compound; symmetry; system; functional; ΔH_f [eV atom⁻¹]; experiment
Ba2HgS5; No. 62; -; optB86b-vdW; -1.26; -
monoclinic WO3; P21/c; -; r²SCAN+D4; -2.34; formation enthalpy = -2.185 eV/atom
tantalum(IV) chloride; No. 12; -; revPBE+D3; -1.41; formation enthalpy = -705 kJ/mol, or -1.461 eV/atom (monoclinic, 298 K)
Tl3TaS4; No. 217; -; OFR2; -0.72; -
B20 RuGe; No. 198; -; GGA-PBE; -0.25; -
AsI3; R-3; on the r2SCAN+rVV10 structure; RPA; -0.19; formation enthalpy = -57 kJ/mol (298 K)
holmium(III) phosphate; No. 141; -; B3LYP; -3.27; formation enthalpy = -1972 kJ/mol, or -3.406 eV/atom (powder, 298.15 K, oxide-melt solution calorimetry)
NaBO2; R-3c; -; HSE06 hybrid DFT; -2.34; formation enthalpy = -977 kJ/mol (298 K)
AgInTe2; I-42d; -; vdW-DF3-opt2; -0.20; formation enthalpy = -115.1 kJ/mol (powder, 298 K, solid-state EMF at 420-489 K)
iridium(IV) oxide; No. 136; -; optB88-vdW; -1.03; formation enthalpy = -57.4 kcal/mol, or -0.83 eV/atom (298 K)
Lu5Sn3; P63/mcm; -; r2SCAN meta-GGA; -0.74; -
calcium magnesium silicide; No. 62; -; revPBE; -0.42; -